Computed values

PET-OMAD-S (machine-learned potential) predicts that ordered Cd₀.₇₅Zn₀.₂₅S₀.₇₅Te₀.₂₅ (P3m1, trigonal) has a lowest zone-center optical phonon frequency (negative if imaginary) of 26.15 cm-1.
DFT-HSE06 gives TaCs₃S₂Po₂ (Fmm2, orthorhombic) a lowest zone-center optical phonon frequency (negative if imaginary) of 28.11 cm-1.
optB88-vdW predicts that zinc-blende cobalt mononitride ([110] axis strained uniaxially by -4.5%) has a lowest zone-center optical phonon frequency (negative if imaginary) of 599.8 cm-1.
DFT-r2SCAN gives Ag₂Ca (Imma, orthorhombic) (ε_biax = -1.5% in the (010) plane) a lowest zone-center optical phonon frequency (negative if imaginary) of 54.61 cm-1.
DFT-PBEsol gives zinc-blende aluminum phosphide (under +3% shear between [110] and [001]) a lowest zone-center optical phonon frequency (negative if imaginary) of 430.4 cm-1, a direction-averaged optical dielectric constant of 8.338 and a long-wavelength index of refraction (isotropic average) of 2.888. As measured, unstrained AlP (F-43m) has an electronic permittivity of 7.54. As measured, unstrained AlP (zincblende, F-43m) has a refractive index of 3 (300 K).
PET-OMat-S (machine-learned potential) predicts that InGa₅PBi₅ (Pmm2, orthorhombic) (remark: metallic, and in good metals electrons carry most of the heat; the lattice part leaves out scattering by electrons, so may be too high) has a lowest zone-center optical phonon frequency (negative if imaginary) of 24.16 cm-1, a Tr(κ_L)/3 at 300 K of 1.921 W m-1 K-1 and a mean κ_lat of the monoisotopic crystal at T = 300 K of 1.925 W m-1 K-1.
DFT-PBEsol gives NbPtCu4 (F-43m) a lowest zone-center optical phonon frequency (negative if imaginary) of 100.8 cm-1.
r2SCAN+rVV10 predicts that TlOsOCl₄ (C2/m, monoclinic) ((100)-plane biaxial strain: +3%, cell clamped out of plane) has a lowest zone-center optical phonon frequency (negative if imaginary) of 36.75 cm-1.
DFT-r2SCAN predicts that HfPtNiZn (F-43m) (-1% biaxial strain in the (111) plane) has a lowest zone-center optical phonon frequency (negative if imaginary) of 103.3 cm-1.
PET-OMat-S (machine-learned potential) gives Al₂Co₅La (I4/mmm, tetragonal) a lowest zone-center optical phonon frequency (negative if imaginary) of 55.47 cm-1.
r2SCAN+D3(BJ) gives NiPdTe₄ (P2/m, monoclinic) (under +4.5% shear between [001] and [010]) a lowest zone-center optical phonon frequency (negative if imaginary) of 69.28 cm-1.
DFT-PBEsol gives MgBi2ZrO6 (R-3) a lowest zone-center optical phonon frequency (negative if imaginary) of 86.96 cm-1, a direction-averaged optical dielectric constant of 5.880, a long-wavelength index of refraction (isotropic average) of 2.425 and a birefringence Δn (n_e − n_o) of 0.026.
HISS gives kesterite ZnAg₂SiS₄ a lowest zone-center optical phonon frequency (negative if imaginary) of 41.95 cm-1.
DFT-PBEsol gives Sn₂InNi₃ (P6/mmm, hexagonal) (ε_biax = -1.5% in the (0001) plane) a lowest zone-center optical phonon frequency (negative if imaginary) of 80.74 cm-1.
DFT-PBEsol predicts that ZnPt₂Au (I-4m2, tetragonal) (remark: doubtful: differences from other cells or methods may come from unequal k-meshes, smearings or other settings) has a lowest zone-center optical phonon frequency (negative if imaginary) of 93.26 cm-1.
rVV10 gives AsSeI (P2₁/m, monoclinic) a lowest zone-center optical phonon frequency (negative if imaginary) of 49.97 cm-1.
DFT (LDA) predicts that NiCuIn4 (P4/mmm) (at 6 GPa) has a lowest zone-center optical phonon frequency (negative if imaginary) of 88.23 cm-1.
DFT-PBEsol predicts that ZnCa₃N₂O (P4/mmm, tetragonal) has a lowest zone-center optical phonon frequency (negative if imaginary) of 128.8 cm-1.
DFT-r2SCAN predicts that Cu₂AgAsTe₄ (I-42m, tetragonal) has a lowest zone-center optical phonon frequency (negative if imaginary) of 36.23 cm-1.
MACE-MPA-0+D3(BJ) (machine-learned potential) predicts that ScZrTaO6 (P42nm) has a lowest zone-center optical phonon frequency (negative if imaginary) of 60.00 cm-1.
rVV10 gives CdSn₂O₂Cl₂ (C2/m, monoclinic) (same cell size and shape as Sn₂ZnO₂Cl₂) a lowest zone-center optical phonon frequency (negative if imaginary) of 58.33 cm-1.
DFT-r2SCAN predicts that EuLaPo₂ (P4/mmm, tetragonal) (under +2.25% shear between [001] and [100]) has a lowest zone-center optical phonon frequency (negative if imaginary) of 38.80 cm-1.
optB88-vdW gives iridium monoboride (P-6m2, hexagonal) a lowest zone-center optical phonon frequency (negative if imaginary) of 354.8 cm-1.
DFT-PBEsol gives InTl₂CsBr₄ (P2/m, monoclinic) a lowest zone-center optical phonon frequency (negative if imaginary) of -30.41 cm-1, a direction-averaged optical dielectric constant of 4.631 and a long-wavelength index of refraction (isotropic average) of 2.152.
DFT-r2SCAN gives Mg2SiO4 (P-3m1) (+1% biaxial strain in the (0001) plane) a lowest zone-center optical phonon frequency (negative if imaginary) of 158.8 cm-1, a Tr(κ_L)/3 at 300 K of 7.485 W m-1 K-1, a phonon thermal conductivity κ_ph in the plane normal to c at 300 K of 4.901 W m-1 K-1, a phonon thermal conductivity along the c-axis at 300 K of 12.65 W m-1 K-1 and a mean κ_lat of the monoisotopic crystal at T = 300 K of 7.616 W m-1 K-1. When unstrained Mg2SiO4 (forsterite, Pnma) is measured, the thermal conductivity is 3.3 W/(m K) (ceramic), the thermal conductivity is 5.06 W/(m K) and the thermal conductivity is 5.15 W/(m K) (295 K).
DFT (LDA) predicts that cubic antiperovskite Ca₃GeO (Pm-3m, cubic) has a lowest zone-center optical phonon frequency (negative if imaginary) of 107.0 cm-1.
PET-OMat-S (machine-learned potential) predicts that Ag₂IrPd₅ (P2/m, monoclinic) has a lowest zone-center optical phonon frequency (negative if imaginary) of 61.71 cm-1.
DFT-r2SCAN predicts that CsRbSn2O3 (R-3m) (at 3 GPa) has a lowest zone-center optical phonon frequency (negative if imaginary) of 67.14 cm-1.
DFT-HSE06 gives AlCu (Pnma, orthorhombic) a lowest zone-center optical phonon frequency (negative if imaginary) of 55.56 cm-1.
DFT-PBEsol gives chalcopyrite CuInSe2 (I-42d) (at 1 GPa) a lowest zone-center optical phonon frequency (negative if imaginary) of 54.29 cm-1, a Tr(κ_L)/3 at 300 K of 7.714 W m-1 K-1, a phonon thermal conductivity κ_ph in the plane normal to c at 300 K of 7.716 W m-1 K-1, a phonon thermal conductivity along the c-axis at 300 K of 7.710 W m-1 K-1 and a mean κ_lat of the monoisotopic crystal at T = 300 K of 7.790 W m-1 K-1. As measured, CuInSe2 (chalcopyrite, I-42d) at ambient pressure has a thermal conductivity of 3.7 W/(m K) (300 K).
DFT-PBEsol predicts that AlIrPt₂Co₂ (P4mm, tetragonal) (same cell size and shape as Co₂Pt₂NiAl) has a lowest zone-center optical phonon frequency (negative if imaginary) of 85.31 cm-1.
PBE0 gives ordered Na₀.₅Li₀.₅AuF₄ (C2/m, monoclinic) ((001)-plane biaxial strain: +3.6%, cell clamped out of plane) a lowest zone-center optical phonon frequency (negative if imaginary) of -110.8 cm-1.